Simulation summary

When Cs2SnCl6 (Fm-3m) is measured, the volume is 30.78 Å³/atom (diffraction). We ran DFT-PBE on vacancy-ordered double perovskite Cs<sub>2</sub>SnCl<sub>6</sub> [Fm-3m] and found that its mean atomic volume is 34.5 Å3/atom.
We ran r2SCAN+rVV10 on CrSBr [Pmmn] and found that its mean atomic volume is 22.2 Å3/atom.
Experimentally, LiF (Fm-3m) has a volume of 8.17 Å³/atom (diffraction). We ran DFT-PBEsol on rock-salt LiF and found that its mean atomic volume is 8.1 Å3/atom.
We ran r2SCAN+rVV10 on Cs<sub>3</sub>Sb [Pm-3m] and found that its mean atomic volume is 108.6 Å3/atom.
When NaFeCoAs<sub>2</sub> [Pmmn] is calculated with DFT-r2SCAN, the mean atomic volume is 18.8 Å3/atom.
We ran DFT-r2SCAN on ZrBeB<sub>4</sub> [Cmmm] and found that its mean atomic volume is 8.7 Å3/atom.
When EuMgSi [Pnma] is calculated with DFT-r2SCAN, the mean atomic volume is 23.8 Å3/atom.
When α-PtO2 [P-3m1] is calculated with DFT-r2SCAN, the mean atomic volume is 12.0 Å3/atom.
When Li<sub>2</sub>Ba [P6/mmm] is calculated with DFT-r2SCAN, the mean atomic volume is 39.1 Å3/atom.
We ran DFT-r2SCAN on RuTc(PO<sub>4</sub>)<sub>3</sub> [R-3] and found that its mean atomic volume is 13.0 Å3/atom.
When 211 MAX phase Lu<sub>2</sub>SnC is calculated with DFT-r2SCAN, the mean atomic volume is 20.5 Å3/atom.
We ran r2SCAN+U on Na3Fe6O10 [C2/c] and found that its mean atomic volume is 10.8 Å3/atom.
We ran DFT-PBE on Ba<sub>3</sub>Sc<sub>4</sub>O<sub>9</sub> [R-3m] and found that its mean atomic volume is 14.7 Å3/atom.
When RbLiOs<sub>2</sub>O<sub>6</sub> [P6<sub>3</sub>/mmc] is calculated with DFT-r2SCAN, the mean atomic volume is 13.3 Å3/atom.
Measurements on LiAuI4 (P21/c) find a volume of 33.09 Å³/atom (diffraction). We ran r2SCAN+rVV10 on LiAuI4 [P-1] and found that its mean atomic volume is 34.2 Å3/atom.
Measurements on Hg2CdO2(SO4) (P-1) find a volume of 14.59 Å³/atom (diffraction). We ran DFT-r2SCAN on Hg<sub>2</sub>CdO<sub>2</sub>(SO<sub>4</sub>) [P-1] and found that its mean atomic volume is 14.8 Å3/atom.